Calculated properties

Calculations on orthorhombic W5Ti2 (Fmmm, orthorhombic) (-1.5% biaxial strain in the (001) plane) with r2SCAN yield a longest Ti–X distance (X = first-shell neighbor) of 2.772 Å and a perpendicular strain ε⊥ along the (001) normal of 1.293 %.
With GFN1-xTB (tight binding), we obtain for orthorhombic Ni3CoSi8 (Cmmm, orthorhombic) (+0.75% biaxial strain in the (010) plane) an elastic strain energy of 0.422 meV atom⁻¹ and an average of the two in-plane principal stresses (tension taken as positive) of 0.436 GPa.
With HSE06+D3, we obtain for C16H28N2O2Hg (C2) a computed lowest direct band-gap energy E_dir of 3.937 eV.
With r2SCAN, we obtain for rhombohedral AuV (R-3m, rhombohedral) a mean carrier speed at the Fermi energy of 3.470 10⁵ m/s, a Hill-averaged shear modulus GH of 45.11 GPa, an isotropic Young's modulus in the Voigt–Reuss–Hill (VRH) scheme of 125.4 GPa, a total-energy difference E − E_P21/m of 230.7 meV atom⁻¹, a ν_VRH of 0.390 and a polycrystalline longitudinal sound velocity of 4.323 km/s.
With MACE-MPA-0 (machine-learned potential), we obtain for orthorhombic RhFe4La2B4 (Fmmm, orthorhombic) an enthalpy of formation of -0.4 eV per atom.
When BeO (P63mc) is measured, the electronic permittivity is 2.95 (square of refractive index) and the size of the birefringence is 0.014 (single crystal). When BeO (hexagonal, P63mc) is measured, the refractive index is 1.72 (at 589 nm). Calculations on tetragonal BeO (P42/mnm, tetragonal) with LDA yield a min. optical phonon freq. at Γ (imag. as negative) of 180.8 cm^-1, an orientationally averaged electronic relative permittivity εr,∞ of 3.014, a direction-averaged n(0) of 1.736 and an extraordinary minus ordinary refractive index of -0.014.
Measurements on Cu2SiS3 (Cc) find a band gap of 2.56 eV (powder). With HSE06, we obtain for monoclinic Cu2SiS3 (Cc) a computed lowest direct band-gap energy E_dir of 2.517 eV and a mh* (harmonic average over directions) of 0.761 m0.
With HLE17, we obtain for wolframite-type VInO4 (P2/c, monoclinic) (+0.8% biaxial strain in the (001) plane) a mh* (harmonic average over directions) of 1.458 m0.
Experiment gives ZnTe (zincblende, F-43m) a density of 5.72 g/cm³ (300 K). With rev-vdW-DF2, we obtain for orthorhombic ZnTe (Pnma, orthorhombic) a calculated density of 5.469 g cm⁻³, a mean nearest-neighbour distance of 2.614 Å, a unit cell dimension a of 8.978 Å, a lattice parameter b of 4.274 Å, a c-axis lattice parameter of 6.108 Å and a ⟨d⟩ from the Zn site to its 3 NNs of 2.623 Å.
With PET-MAD-S 1.6+D3(BJ) (machine-learned potential), we obtain for SrTiV2O8 (P-3m1) (remark: without LO-TO splitting) a highest phonon wavenumber at q = 0 (without LO–TO splitting) of 965 cm^-1.
Calculations on monoclinic GaMgSiN3 (Cc, monoclinic) (+2% biaxial strain in the (001) plane) with SevenNet-l3i5 (machine-learned potential) yield a volume per atom of 11 Å3/atom.
Calculations on orthorhombic GeSe2 (Fdd2, orthorhombic) (+3.6% shear strain between [100] and [010]) with r2SCAN yield a mean nearest-neighbour distance of 2.368 Å, a shortest Ge–neighbor distance in the first coordination shell of 2.359 Å and a longest Ge–X distance (X = first-shell neighbor) of 2.387 Å.
With r2SCAN+SOC, we obtain for tetragonal Al4PtSi (P4/mmm, tetragonal) an average DOS within approximately ±0.2 eV of the Fermi level of 0.234 states/eV per atom.
Calculations on orthorhombic SnGe2C2 (Imm2, orthorhombic) with PBEsol yield an enthalpy of formation of 1.1 eV per atom.
With HSE06+D3(BJ), we obtain for triclinic C28H30O2S2 (P-1, triclinic) (at 1 GPa) a computed bandgap of 1.3 eV.
Calculations on tetragonal Al2Ta5Ti (P-4m2, tetragonal) with r2SCAN yield an enthalpy of formation of -0.2 eV per atom.
With PBEsol, we obtain for tetragonal Cr2CuS4 (I41/amd, tetragonal) (-1% biaxial strain in the (001) plane) an average DOS within approximately ±0.4 eV of the Fermi level of 0.430 states/eV per atom, a DOS spin polarization near EF of 79.62 %, a largest single-site spin moment (m_max) of 2.614 Bohr magnetons, an elastic strain energy of 1.768 meV atom⁻¹ and an average of the two in-plane principal stresses (tension taken as positive) of -1.630 GPa.
Calculations on orthorhombic MnMg2PN4 (Fmm2, orthorhombic) with MACE-MPA-0 (machine-learned potential) yield a Hill-averaged shear modulus GH of 73.41 GPa, an isotropic Young's modulus in the Voigt–Reuss–Hill (VRH) scheme of 190.5 GPa, an ω_max(Γ) of the simulation cell of 795.1 cm^-1, a ν_VRH of 0.298, a polycrystalline longitudinal sound velocity of 8.574 km/s and a transverse elastic wave velocity in the polycrystal of 4.602 km/s.
Calculations on monoclinic Au4PtCr3 (P2/m, monoclinic) (+2.4% uniaxial strain along [100]) with PBEsol yield a volume per atom of 16 Å3/atom.
With r2SCAN, we obtain for orthorhombic FeScC2 (Amm2, orthorhombic) (+1.6% biaxial strain in the (001) plane) a net magnetic moment μ of 0.4 μB/atom.
With LDA, we obtain for CuHgInTe3 (Cm) a Hill-averaged shear modulus GH of 19.19 GPa, an isotropic Young's modulus in the Voigt–Reuss–Hill (VRH) scheme of 51.22 GPa, a ν_VRH of 0.334, a polycrystalline longitudinal sound velocity of 3.350 km/s, a transverse elastic wave velocity in the polycrystal of 1.671 km/s and a Debye temperature (elastic) of 178.3 K.
With r2SCAN, we obtain for tetragonal CuBaPS4 (I-4, tetragonal) a Hill-averaged shear modulus GH of 9.75 GPa, an isotropic Young's modulus in the Voigt–Reuss–Hill (VRH) scheme of 26.75 GPa, a C11 of 67.32 GPa, a C12 of 28.05 GPa and a C13 of 30.73 GPa.
With HSE06+D3, we obtain for hexagonal AuCN (P6mm, hexagonal) an energy at which optical absorption first reaches 10 per micrometre of 3.299 eV, a reflectance at 589 nm of 13.43 %, an optical constant n at 589 nm of 2.157, an extinction coefficient k at 589 nm of 0.000, an optical constant n at 193 nm of 1.679 and an extinction coefficient k at 193 nm of 0.779.
With PBEsol, we obtain for Y3Pd2Mg4 (C2/m) an enthalpy of formation of -0.4 eV per atom.
Measurements on TaSe2 (P63/mmc) find a volume of 21.75 Å³/atom (diffraction). Calculations on orthorhombic TaSe2 (Fmm2, orthorhombic) with r2SCAN+D3(BJ) yield a volume per atom of 22 Å3/atom.
With HSE03+SOC, we obtain for tetragonal In6BaSi2 (P4/mmm, tetragonal) (on the lattice of BaIn6Al2) an average DOS within approximately ±0.2 eV of the Fermi level of 0.478 states/eV per atom.
With r2SCAN, we obtain for tetragonal NiSc4 (I4/m, tetragonal) a volume per atom of 21 Å3/atom.
In experiments on unstrained TiErSi (P4/nmm), the ordered moment is 8.4 μB (for Er, 2 K, neutron powder diffraction). Calculations on tetragonal TiErSi (P4/nmm, tetragonal) (+2.4% biaxial strain in the (110) plane, other dimensions held) with HSEsol yield an average DOS within approximately ±0.2 eV of the Fermi level of 0.447 states/eV per atom, a DOS spin polarization near EF of 48.07 % and a largest single-site spin moment (m_max) of 3.115 Bohr magnetons.
With PBEsol, we obtain for tetragonal ZnHg2MgTe4 (P-4m2, tetragonal) (+0.5% uniaxial strain along [001]) a volume per atom of 32 Å3/atom.
With r2SCAN, we obtain for rhombohedral SnCu6 (R-3m, rhombohedral) (on the lattice of Cu6Ge) an average DOS within approximately ±0.2 eV of the Fermi level of 0.266 states/eV per atom.
Calculations on GaAlPSb (Pmc21) with PBEsol (remark: doubtful: the gap is so narrow that the bands may be inverted) yield an effective mass of electrons of 0.12 m0.
With rSCAN, we obtain for cubic PbCoMn2 (F-43m, cubic) a computed bandgap of 0.0 eV.